DFT results

Task: estimate the DFT-LDA result for rhombohedral PdCaO3 (R-3) (remark: doubtful: it includes the strain energy of another functional's geometry).
Answer: formation energy per atom -1.9 eV per atom

Task: estimate the DFT (PBEsol) result for monoclinic Nb2AlLuO8 (Cm).
Answer: shear modulus (VRH average) 48.46 GPa, VRH Young's modulus 132.0 GPa, highest Gamma-point phonon wavenumber of the calculated cell 898.8 1/cm, ΔE_mix vs. C2/m AlNbO4 and C2/m LuNbO4 62.96 meV per atom, ν_H 0.362 and longitudinal wave speed c_L in a polycrystal 6.450 km s⁻¹

Task: estimate the r2SCAN meta-GGA result for tetragonal CuIn2Pd5 (I4/mmm).
Answer: average volume per atom 16 A^3/atom

Q: What does PET-OMat-S (machine-learned potential) give for Ge5S2Te3 (Cm)?
A: The formation energy per atom is -0.1 eV per atom.

Q: What does optB88-vdW give for BaPtGaSn2 (Imm2)?
A: The average volume per atom is 27 A^3/atom.

Q: What does HSE06 hybrid DFT give for KNaMg2Si4O10F2 (C2/m) (-4.5% uniaxial strain along [100])?
A: The calculated smallest direct gap is 7.260 eV.

As measured, unstrained WSe2 (2H, P63/mmc) has a smallest direct gap of 1.78 eV (single crystal, 117 K, A exciton series limit, n = 2 to 5, thickness above 200 nm, exciton absorption series).
Task: estimate the HSEsol result for 2H-WSe2 (+1% uniaxial deformation along [11-20]).
Answer: calculated smallest direct gap 1.867 eV

Task: estimate the HSE06 hybrid DFT result for cubic TlAu2Y (Fm-3m).
Answer: elastic stiffness coefficient c44 34.21 GPa and ν_H 0.390

Q: What does rSCAN give for tetragonal InCd2KSe4 (I-42m) ((001) biaxial strain, ε = +2%)?
A: The calculated smallest direct gap is 0.846 eV.

Task: estimate the DD-PBE0 result for orthorhombic BiYO2Se (Cmcm).
Answer: calculated band gap 2.3 eV

Task: estimate the SevenNet-0 (machine-learned potential) result for monoclinic Ga3InNAs3 (Pm) ((010) biaxial strain, ε = +2%).
Answer: strain energy E_s 4.382 meV per atom and average in-plane stress (tensile positive) 1.575 GPa

Task: estimate the SevenNet-l3i5 (machine-learned potential) result for tetragonal AgCoHf4 (P4/mmm) (remark: without LO-TO splitting).
Answer: ω_max(Γ) 155 1/cm

Q: What does DFT (PBEsol) give for rhombohedral VRbCl6 (R-3) (remark: without LO-TO splitting)?
A: The ω_max(Γ) is 343 1/cm.

Q: What does r2SCAN meta-GGA give for tetragonal Al4InAs4Sb (I-4m2)?
A: The mass per unit volume is 4.250 g/cm³, the mean nearest-neighbor separation is 2.510 angstrom, the cell parameter a is 4.145 angstrom, the lattice constant c is 29.29 angstrom and the average distance from the In site to its 4 nearest neighbors is 2.621 angstrom.

Q: What does DFT (PBEsol) give for CoVO3 (Cmcm) (remark: doubtful)?
A: The net magnetic moment μ is 0.4 Bohr magnetons per atom.

Q: What does HSE06 hybrid DFT give for Ga2SnTe (I-42d)?
A: The CBM effective mass is 0.03 m_0.

Q: What does r²SCAN+D3(BJ)-ATM give for monoclinic ZrSrP2O8 (C2/m) (lattice fixed to that of SrZrAs2O8) (remark: without LO-TO splitting)?
A: The ω_max(Γ) is 1178 1/cm.

Q: What does HSE06 hybrid DFT give for orthorhombic Pd3Sr2 (Immm)?
A: The formation energy per atom is -0.7 eV per atom.

Task: estimate the DFT-LDA result for monoclinic La6As2SbBi3 (C2/m).
Answer: N(E) within ~0.4 eV of E_F 0.231 states/eV per atom

Q: What does DFT (PBEsol) give for tetragonal PtCaSiGe2 (I4mm) (+2.4% biaxial strain in (110), no Poisson relaxation) (remark: without LO-TO splitting)?
A: The ω_max(Γ) is 350 1/cm.

Task: estimate the rev-vdW-DF2 result for Ga3Al2P3Sb2 (Imm2).
Answer: calculated band gap 0.4 eV

Q: What does HSE06 hybrid DFT give for rhombohedral La2PSb (R-3m)?
A: The calculated band gap is 0.0 eV.

Task: estimate the PET-OMAD-S (machine-learned potential) result for cubic PtV6Si (Pm-3).
Answer: average volume per atom 13 A^3/atom

When La2O3 (P-3m1) is measured, the band gap is 5.5 eV (optical edge).
Q: What does r²SCAN+D3(BJ)-ATM give for orthorhombic La2O3 (Pnma)?
A: The calculated band gap is 2.9 eV.